How well do first-principles methods describe ceria (CeO2) (Fm-3m)?

### Direct gap
| source | value | notes |
|---|---|---|
| B3LYP | 3.85 eV | calculated |
| optB86b-vdW | 1.96 eV | calculated |
| mBJ | 2.12 eV | calculated |
| LAK | 2.24 eV | calculated |
| HISS | 4.45 eV | calculated |
| DFT (PBEsol) | 2.05 eV | calculated |
| TASK | 2.51 eV | calculated |
| HSE06 hybrid DFT | 3.67 eV | calculated |
| DD-r²SCANH | 3.41 eV | calculated |
| PBE+D3(BJ)+SOC | 1.84 eV | calculated |
| DFT-LDA | 2.07 eV | calculated |
| EV93 | 2.02 eV | calculated |
| DFT (PBE) | 1.97 eV | calculated |
| PBE0 | 4.51 eV | calculated |
| measured | 3.37 eV | smallest direct gap, fluorite, powder, diffuse reflectance |
| measured | 3.27 eV | smallest direct gap, cubic fluorite, powder, UV-vis absorption |

### Density
| source | value | notes |
|---|---|---|
| r²SCAN+U | 7.11 g/cm³ | calculated |
| r²SCAN+rVV10 | 7.17 g/cm³ | calculated |
| DFT (PBE) | 7.009 g/cm³ | calculated |
| HSE06 hybrid DFT | 7.282 g/cm³ | calculated |
| r2SCAN meta-GGA | 7.11 g/cm³ | calculated |
| DFT (PBEsol) | 7.269 g/cm³ | calculated |
| DFT-LDA | 7.412 g/cm³ | calculated |
| measured | 7.216 g/cm³ | fluorite, 299 K, X-ray density |
| measured | 7.3 g/cm³ | cubic |
| measured | 7.13 g/cm³ | 298 K |

### Volume
| source | value | notes |
|---|---|---|
| r2SCAN meta-GGA | 13.4 Å³/atom | calculated |
| PET-OMat-S+D3(BJ) (machine-learned potential) | 13.35 Å³/atom | calculated |
| HSE06 hybrid DFT | 13.08 Å³/atom | calculated |
| vdW-DF2 | 14.54 Å³/atom | calculated |
| r²SCAN-L | 13.47 Å³/atom | calculated |
| DFT (PBEsol) | 13.11 Å³/atom | calculated |
| MS-PBEl | 13.46 Å³/atom | calculated |
| DFT-LDA | 12.86 Å³/atom | calculated |
| MS2 | 13.22 Å³/atom | calculated |
| r²SCAN+D3(BJ) | 13.3 Å³/atom | calculated |
| r²SCAN+rVV10 | 13.28 Å³/atom | calculated |
| RPBE | 13.91 Å³/atom | calculated |
| rev-vdW-DF2 | 13.59 Å³/atom | calculated |
| PBE0 | 13.09 Å³/atom | calculated |
| measured | 13.18 Å³/atom | 298 K, diffraction |
| measured | 13.19 Å³/atom | 295 K, diffraction |
| measured | 13.20 Å³/atom | diffraction |

### Formation energy
| source | value | notes |
|---|---|---|
| PBE0 | -3.496 eV/atom | calculated |
| SCAN | -3.767 eV/atom | calculated |
| vdW-DF-cx | -3.546 eV/atom | calculated |
| DFT-LDA | -3.838 eV/atom | calculated |
| HSE06 hybrid DFT | -3.468 eV/atom | calculated |
| MACE-MPA-0+D3(BJ) (machine-learned potential) | -3.681 eV/atom | calculated |
| r2SCAN meta-GGA | -3.718 eV/atom | calculated |
| RPBE | -3.29 eV/atom | calculated |
| r²SCAN+U | -3.816 eV/atom | calculated |
| MS-PBEl | -3.425 eV/atom | calculated |
| DFT (PBE) | -3.43 eV/atom | calculated |
| DFT (PBEsol) | -3.503 eV/atom | calculated |
| RPA, on the r²SCAN structure | -3.7 eV/atom | calculated |
| B3LYP | -3.617 eV/atom | calculated |
| measured | -1088.7 kJ/mol, or -3.7612 eV/atom | formation enthalpy, 298 K |
| measured | -258.8 kcal/mol, or -3.7409 eV/atom | formation enthalpy, cerianite |
| measured | -260.2 kcal/mol, or -3.761 eV/atom | formation enthalpy, fluorite, 298 K |
| measured | -1083 kJ/mol, or -3.742 eV/atom | formation enthalpy, 298.15 K |

### TO phonon
| source | value | notes |
|---|---|---|
| r²SCAN0 | 272 cm⁻¹ | calculated |
| optB86b-vdW | 275 cm⁻¹ | calculated |
| AM05 | 271 cm⁻¹ | calculated |
| HSE06+D3 | 285 cm⁻¹ | calculated |
| PBE0 | 266 cm⁻¹ | calculated |
| revPBE | 240 cm⁻¹ | calculated |
| r²SCAN+D4 | 271 cm⁻¹ | calculated |
| DFT (PBEsol) | 276 cm⁻¹ | calculated |
| r2SCAN meta-GGA | 267 cm⁻¹ | calculated |
| HSE06 hybrid DFT | 266 cm⁻¹ | calculated |
| DFT-LDA | 293 cm⁻¹ | calculated |
| MS2 | 267 cm⁻¹ | calculated |
| r²SCANh | 269 cm⁻¹ | calculated |
| DFT (PBE) | 254 cm⁻¹ | calculated |
| measured | 274 cm⁻¹ | F1u mode |

### C12
| source | value | notes |
|---|---|---|
| BEEF-vdW | 86.2 GPa | calculated |
| DFT (PBE) | 95.58 GPa | calculated |
| BLYP | 85.1 GPa | calculated |
| revTPSS | 104 GPa | calculated |
| rev-vdW-DF2 | 96.3 GPa | calculated |
| DFT-LDA | 121.4 GPa | calculated |
| revPBE | 86.4 GPa | calculated |
| MS2 | 107 GPa | calculated |
| r²SCAN0 | 118 GPa | calculated |
| DFT (PBEsol) | 110.1 GPa | calculated |
| vdW-DF2 | 83.5 GPa | calculated |
| r2SCAN meta-GGA | 105.5 GPa | calculated |
| optB86b-vdW | 104 GPa | calculated |
| PBE0 | 112 GPa | calculated |
| measured | 105 GPa | fluorite, single crystal, 298 K |